Computed values

bismite (bismuth(III) oxide), (010) in-plane biaxial strain of +1.5% | DFT (r2SCAN) | unit cell dimension a 5.969 Å | b-axis lattice constant 8.053 Å | lattice parameter c 7.610 Å | density ρ 9.177 g/cc | average nearest-neighbor distance 2.157 Å | shortest O nearest-neighbour distance 2.135 Å; vs lab value: Bi2O3 (alpha, monoclinic, P21/c): a = 5.849, b = 8.164, c = 7.504 Å (300 K, synchrotron powder XRD, on the paper's own axes); unstrained Bi2O3 (α, P21/c): density 9.2 g/cm³ (directly measured density)
Cs₂Tl₂I₃Cl₃ (space group R3m), (0001) in-plane biaxial strain of +0.5% | DFT (LDA) | calculated minimum vertical band gap 0.882 eV
WMoSe₂Te₂ (space group P3m1), -1.5% biaxial strain parallel to (0001), zero out-of-plane strain | GW (G₀W₀@PBE) (remark: doubtful: the k-points may have missed a band edge, or a crossing of bands) | calculated Eg 0.9 eV
Sn (tin) (space group Pm3̄m), under 2 GPa | WC | calculated Eg 0.0 eV; vs lab value: Sn (α) at ambient pressure: band gap 0.0 eV (0 K, direct)
NiPtF₆ (space group R3̄), (0001) in-plane biaxial strain of -1.5% | PET-OMat-S (machine-learned potential) | average volume per atom 13 Å3/atom; vs lab value: unstrained NiPtF6 (R-3): volume 12.00 Å³/atom (diffraction)
SnSi₅C₆ (space group P3m1), (101̄0) in-plane biaxial strain of -0.75% | HSE06@PBE | calculated minimum vertical band gap 3.543 eV
rocksalt tin monoselenide (space group Fm3̄m) | DFT (r2SCAN) | bulk modulus B 54 GPa; vs lab value: SnSe (Pnma): bulk modulus 31 GPa (isothermal)
Ru₂CoNi (space group P4/mmm) | DFT-PBE | average volume per atom 13 Å3/atom
rutile NbO2 (space group P42/mnm) | DFT-PBEsol | density ρ 5.930 g/cc | average nearest-neighbor distance 2.011 Å | unit cell dimension a 4.926 Å | lattice parameter c 2.882 Å | average Nb-site bond length (6 nearest neighbors) 2.044 Å; vs lab value: density 5.9 g/cm³ (rutile type), a = 4.82, c = 2.98 Å (C4 (rutile type))
LiMnRhO₄ (space group Imma), -2% uniaxial strain parallel to [100] | DFT-PBEsol (remark: doubtful: the gap is so narrow that the bands may be inverted) | electron effective mass m* 1.02 m₀
YNb (space group Cm), ε = -3% along [100], all other strain components zero | MACE-MPA-0 (machine-learned potential) (remark: doubtful: it relaxed to a cell whose proportions differ from the given one's by over 8%) | strain energy 8.444 meV atom⁻¹ | tension-positive uniaxial stress -3.756 GPa
InAsSTe₂, sheet | DFT-PBE | near-Fermi-level density of states (DOS, window half-width ≈ 0.2 eV) 0.148 states/eV per atom
Si (silicon) (space group Ia3̄), (001) in-plane biaxial strain of -2% | DFT-PBE | calculated Eg 0.0 eV; vs lab value: unstrained Si (Ia-3): band gap 0.03 eV (far-infrared transmission)
CdHgSeTe (space group P3m1) | WC | E_form -0.3 eV per atom
2H-silicon carbide (space group P6₃mc), wurtzite-type initial configuration | DFT-PBE | ΔE relative to P63mc 3.76 meV atom⁻¹
PbSi₃Ge₄ (space group P4̄m2) | PW91 | average volume per atom 25 Å3/atom
PbSiO4 (space group Cmmm) | DFT (LDA) | Hill-averaged shear modulus GH 58.63 GPa | modulus of elasticity (Hill average) 161.5 GPa | isotropic Poisson ratio (VRH) 0.377 | isotropic aggregate VP 6.163 km/s | speed of sound (shear waves, polycrystal) 2.737 km/s | Debye temperature from elastic wave velocities 418.8 K
PbTi₂SnO₆ (space group P4/mmm) | PET-OMat-S (machine-learned potential) | frequency of the lowest Γ-point optical mode (negative values denote imaginary frequencies) -196.0 cm-1
Cr₃Ge₂ (space group P6̄m2) | PET-OMat-S (machine-learned potential) | bulk modulus B 71 GPa
SnTe (tin(II) telluride) (space group R3m) | LDA+SOC (remark: without LO-TO splitting) | maximum zone-center phonon frequency (no LO-TO splitting) 38 cm-1; vs lab value: SnTe (rock salt, Fm-3m): zone-centre TO phonon 3.2 meV (4 K)
Na₂MgSiO₄ (space group C222₁) | DFT (r2SCAN) | electron effective mass m* 0.46 m₀
Sc₅Ru₃ (space group P6₃/mcm) | optB88-vdW | calculated Eg 0.0 eV
ZrTaN2 (space group P-6m2), -2.25% uniaxial strain along [11-20] | PW91 | near-Fermi-level density of states (DOS, window half-width ≈ 0.2 eV) 0.347 states/eV per atom | average Fermi velocity 4.501 10⁵ m/s
InGaNAs (space group P3m1) | SevenNet-0 (machine-learned potential) | elastic stiffness coefficient c44 20.36 GPa
SnGeSeTe (space group R3m) | DFT-PBE (remark: doubtful) | orientationally averaged effective hole mass (harmonic average) 0.167 m₀
PdPt3Si4 (space group Pm) | revPBE | near-Fermi-level density of states (DOS, window half-width ≈ 0.2 eV) 0.253 states/eV per atom
ordered Ge₁.₅Si₁.₅N₄ (space group Cc), (001) in-plane biaxial strain of +2% | GLLB-SC (remark: doubtful) | orientationally averaged effective hole mass (harmonic average) 1.429 m₀
hexagonal BTO, (0001) in-plane biaxial strain of -3% | DFT-PBE | average in-plane normal stress (+ tensile, − compressive) -9.989 GPa
MnFe₂Al (space group I4/mmm), (100) in-plane biaxial strain of +0.75% | DFT-PBEsol | lattice parameter c 5.628 Å | density ρ 7.259 g/cc | average nearest-neighbor distance 2.422 Å | shortest Al nearest-neighbour distance 2.424 Å | d_max from Al to its first coordination shell 2.440 Å | lattice strain perpendicular to the (100) planes -0.384 %
CoPt (space group Pmma) | MACE-MPA-0 (machine-learned potential) | bulk modulus B 229 GPa
cubic perovskite calcium stannate | PET-OMAD-S (machine-learned potential) | bulk modulus B 157 GPa; vs lab value: CaSnO3 (Pnma): bulk modulus 163 GPa
ordered Al₀.₅Ga₀.₅P (space group P3m1) | r²SCAN+rVV10 | elastic stiffness coefficient c33 196.1 GPa | elastic stiffness coefficient c44 42.60 GPa